Simulation summary

compound  symmetry  case  theory  result  observed
Zr2Ir  I4/mcm  -  PBEsol  lattice parameter along the a axis 6.462 Å; lattice parameter c 5.645 Å  a = 6.51 Å (polycrystal, powder X-ray diffraction)
sodium yttrium tetrafluoride (NaYF$_{4}$)  #166  Ti$_{Y}$ defect, 1 of 4 replaced  PBE  lattice parameter along the a axis 3.890 Å; avg. dopant–NN distance (8 neighbors) 2.171 Å  -
ordered PtS$_{0.2}$Se$_{1.4}$Te$_{0.4}$  #8  Cl$_{Se}$ defect (site 7 of 7), 14.3% Cl-doped  PBE+D3(BJ)  lattice parameter along the a axis 20.97 Å; lattice parameter b 3.797 Å; lattice parameter c 8.290 Å; avg. dopant–NN distance (3 neighbors) 2.601 Å; per-atom volume change ΔV/V$_{0}$ 1.251 %  -
fluorite-type PtSn$_{2}$  -  Bi$_{Sn}$ defect, 1 of 16 replaced  PBEsol  lattice parameter along the a axis 6.482 Å; avg. dopant–NN distance (4 neighbors) 2.888 Å; per-atom volume change ΔV/V$_{0}$ 1.157 %  -
gamma-indium(II) selenide  -  -  PBE+D3(BJ)  lattice parameter along the a axis 4.037 Å; lattice parameter c 24.91 Å; calculated density 5.492 g/cc; ⟨d$_{NN}$⟩ 2.661 Å; mean layer spacing 8.302 Å  a = 4 Å (rhombohedral, X-ray diffraction), density = 5.53 g/cm³ (rhombohedral)
ThBiSe  #129  -  r2SCAN  lattice parameter along the a axis 4.376 Å; lattice parameter c 8.873 Å  -
In$_{3}$AsSb$_{2}$  #44  S$_{Sb}$ defect (site 1 of 2), biaxially strained by -0.75% in the (100) plane ({110} in cubic notation), 25% replaced by sulfur  PBEsol  lattice parameter along the a axis 4.486 Å; lattice parameter b 4.468 Å; lattice parameter c 18.93 Å; avg. dopant–NN distance (4 neighbors) 2.664 Å; per-atom volume change ΔV/V$_{0}$ -1.710 %  -
2H-WSSe  #186  Cl$_{Se}$ defect, 1 of 8 replaced  PBE+D3(BJ)  lattice parameter along the a axis 3.198 Å; lattice parameter c 12.47 Å; avg. dopant–NN distance (3 neighbors) 2.508 Å; per-atom volume change ΔV/V$_{0}$ -0.655 %  -
CdSnSb$_{2}$  -  (11$\bar{2}$0)-oriented film, ~7 Å thick, indexed on the ordered crystal's axes  PBE  lattice parameter along the a axis 8.057 Å; lattice parameter b 8.146 Å; ⟨d$_{NN}$⟩ 2.828 Å; vertical height h between the lowest and highest atoms 5.422 Å  -
GeSi3  C2  Sb substituting for Ge, 25% Sb  PBE  lattice parameter along the a axis 9.557 Å; lattice parameter b 6.806 Å; lattice parameter c 6.799 Å; avg. dopant–NN distance (4 neighbors) 2.648 Å; per-atom volume change ΔV/V$_{0}$ 2.811 %  -
iron monoboride (FeB)  -  (001)-oriented film, approximately 8 Å thick  PBEsol  lattice parameter along the a axis 2.943 Å; lattice parameter b 5.348 Å; ⟨d$_{NN}$⟩ 1.907 Å; vertical height h between the lowest and highest atoms 6.885 Å  -
filled skutterudite LaOs$_{4}$As$_{12}$  -  -  PBEsol  lattice parameter along the a axis 8.542 Å  a = 8.544 Å (filled skutterudite)